First-principles data

Calculations on Mg2MoO5 (C2) with PBEsol (remark: doubtful) yield an effective mass of electrons of 2.76 m₀.

Measurements on unstrained C16H11ClO (P1) find a volume of 10.22 Å³/atom (100 K, diffraction). Calculations on C16H11ClO (P1) (uniaxial strain ε = +0.75% along [010]) with rVV10 yield a mean atomic volume of 10 A^3/atom.

With SCAN, we obtain for AlPtPdHf (F-43m) a mean atomic volume of 16 A^3/atom.

With SG4, we obtain for Ga3PdPt2LaCa2 (Amm2) (at 6 GPa) a mean atomic volume of 19 A^3/atom.

Calculations on NaICl2 (P63/mmc) with HSE12 yield an effective mass of electrons of 0.58 m₀.

Calculations on Pt3Rb2S4 (Fmmm) (-3% biaxial strain parallel to (001), zero out-of-plane strain) with LDA yield an effective mass of electrons of 0.75 m₀.

With TASK, we obtain for MoTiGe (Pnma) (uniaxial strain ε = +2% along [010]) a calculated E_gap of 0.0 eV.

Calculations on ZnAg2GeS2Se2 (Fmm2) with PBEsol yield a formation energy per atom of -0.3 eV per atom.